First-principles data

compound; symmetry; case; method; remark; result; expt.
Al1 Co1 Cu1; P21/m; neutral missing Co atom, 24-atom cell, from the pure elements; LDA; doubtful: it includes the strain energy of another functional's geometry; formation energy 0.91 eV; -
Mg1 O6 Zn5; C2/m; -; EV93; -; "mean electronic relative permittivity 4.626; long-wavelength refractive index (mean over directions) 2.151"; -
As1 P2 Rb2; Fmmm; Sn incorporated on the As sublattice, 1 in 6; r2SCAN; -; "lattice constant a 9.324 Å; lattice constant b 9.785 Å; lattice constant c 14.89 Å; mean distance from the doped site to its 2 nearest neighbours 2.521 Å; change in volume per atom 1.869 %"; -
Al7 Ga5; C2/m; -; r2SCAN; -; theoretical band gap 0.00 eV; -
W2Ru3Ir3; Pm; neutral W-on-Ir antisite (site 1 of 3), 32-atom cell; HSEsol; -; density of states within about 0.4 eV of the Fermi level 0.410 states/eV per atom; -
Sc3 Zr1; P63/mmc; (0001) surface plane, 5.1 Å film; r2SCAN; -; surface energy 1.34 J/m2; -
O4 Si1 W1; I-4m2; -; RPA@r2SCAN; doubtful: it includes the strain energy of another functional's geometry; energy of mixing from WO2 and SiO2 in the I41/amd structure 289.2 meV/atom; -
Ba2 O3 Zn1; C2/c; Ge incorporated on the O sublattice (site 1 of 4), 1 in 12; GAM; doubtful: it includes the strain energy of another functional's geometry; substitution energy 5.40 eV; -
Mo6 Nb1 Ta5; Immm; -; PBEsol; -; elastic Debye temperature 342.7 K; -
Cd2 O1 S1; I-42d; (110) surface plane, 7.7 Å film; HSE06; -; electron affinity 4.34 eV; -
Au5 Bi1 Cu1; P4/mmm; Ge incorporated on the Bi sublattice, 1 in 4; PBEsol; -; substitution energy 0.55 eV; -
B1 NaCl; -; (001) surface plane, 8.4 Å film; PBEsol+D3(BJ); -; theoretical smallest direct gap 5.154 eV; bulk NaCl (Fm-3m): band gap = 8.5 eV